Formula	Space group	Case	Theory	Remark	Result	measured
yttrium scandium nitride (YScN₂)	Imma	-	DFT-PBEsol	-	energy per atom referenced to the P4/mmm atomic arrangement -17.83 meV/atom	-
TaRu₃ intermetallic	Pm3̄m	+0.5% uniaxial strain along [110]	vdW-DF-C09	-	mean atomic volume 14.4 A^3/atom	-
cubic perovskite BiAlO3	Pm-3m	-	PBEsol+D3(BJ)	-	mean atomic volume 10.4 A^3/atom	-
Lu₃C₂I	P3̄m1	-	DFT-r2SCAN	-	mean atomic volume 19.3 A^3/atom	-
Si	C2/m	-	PET-OMat-S (machine-learned potential)	-	mean atomic volume 21.2 A^3/atom	Si (Fd-3m): volume 20.02 Å³/atom (298 K, diffraction)
ordered Ge₀.₆Si₀.₄	R3m	-1.5% biaxial strain in the (100) plane	Tersoff (force field)	-	energy difference ΔE with respect to the unstrained lattice 5.827 meV/atom; average in-plane stress (tensile positive) -2.984 GPa	-
alpha-VNaO₂	-	+3% biaxial strain in the (001) plane, other dimensions held	DFT-r2SCAN	not the ground state; doubtful: the gap is so narrow that the bands may be crossed or inverted	calculated E_gap 0.13 eV	-
ordered Cd₀.₅Zn₀.₅Se	R3m	-	DFT-PBE	-	energy relative to the P3m1 phase -3.26 meV/atom	-
CdZn5O6	P31m	-	DFT-PBE	-	E_form -1.36 eV/atom	-
L21 AlFeCo₂	-	-	DFT (LDA)	-	average electron speed at the Fermi level 5.918 10⁵ m/s; largest atomic spin magnetic moment 2.829 Bohr magnetons	CoFe0.5Al0.5 (Pm-3m): ordered moment 2.68 μB (film, 10 nm, for Fe, 300 K, XMCD sum rules)
sodium indium bromide (NaInBr₄)	P3m1	-	rev-vdW-DF2	doubtful: the gap is so narrow that the bands may be crossed or inverted	calculated E_gap 0.09 eV	-
rutile NbO₂	-	-	DFT (LDA)	-	mean atomic volume 11.5 A^3/atom	NbO2 (I41/a): volume 11.59 Å³/atom (diffraction)
ordered W₀.₅Mo₀.₅Se₁.₅Te₀.₅	Imm2	-	PBE+D3(BJ)	doubtful	hole effective mass (harmonic mean over directions) 1.058 m_0	-
scandium indium nitride (Sc₂InN₃)	P3̄m1	+1% biaxial strain in the (10-10) plane	DFT-r2SCAN	-	lowest ω_opt(Γ) (< 0 if imaginary) 74.95 cm-1; mean electronic dielectric constant ε_∞ 8.531; directionally averaged long-wavelength refractive index 2.921	-
ordered In₀.₂₅Ga₀.₇₅Sb	R3m	at 2 GPa	PBE+D3(BJ)	-	mean atomic volume 29.2 A^3/atom	-
lithium silver iron telluride (LiAgFeTe₂)	C2/m	at 6 GPa	RPBE	not the ground state	mean density of states in a window of roughly ±0.2 eV centred on E_F 0.755 states/eV per atom; degree of spin polarisation around E_F -60.07 %; largest atomic spin magnetic moment 2.656 Bohr magnetons	-
tetragonal BiOBr	P4/nmm	-0.75% uniaxial strain along [100]	r2SCAN+D3(BJ)	-	calculated direct band gap 2.803 eV	unstrained BiOBr (P4/nmm): smallest direct gap 3.0 eV (293 K, optical absorption)
TaGeC₂	P6₃mc	-	DFT-PBE	doubtful	mean density of states in a window of roughly ±0.2 eV centred on E_F 0.344 states/eV per atom	-
scandium gallium aluminum nitride (Sc₃Ga₂AlN₆)	Cm	at 8 GPa	DFT-r2SCAN	-	mean atomic volume 11.7 A^3/atom	-
lithium silver hydride (LiAgH₂)	Pmn2₁	-	PET-MAD-S 1.6+D3(BJ) (machine-learned potential)	-	lowest ω_opt(Γ) (< 0 if imaginary) 31.30 cm-1	-
cubic CsSnCl3	Pm-3m	-	DFT-r2SCAN	-	calculated E_gap 1.03 eV	band gap 2.83 eV (cubic perovskite, powder, 300 K, UV-visible diffuse reflectance)
SnSiO4	P-421m	-	r2SCAN+D3(BJ)-ATM	-	E_form -2.30 eV/atom	-
CrAl₅ intermetallic	P6₃22	+0.75% biaxial strain in the (0001) plane	DFT-PBE	-	mean atomic volume 14.9 A^3/atom	-
Ag₆InSn intermetallic	P4/mmm	+1% biaxial strain in the (001) plane	DFT (LDA)	-	a-axis lattice constant 5.845 angstrom; c-axis lattice parameter 4.078 angstrom; density ρ 10.50 g/cc; avg. NN distance r_NN 2.897 angstrom; minimum distance from Sn to its nearest neighbors 2.916 angstrom; longest Sn–X distance (X = first-shell neighbor) 2.922 angstrom	-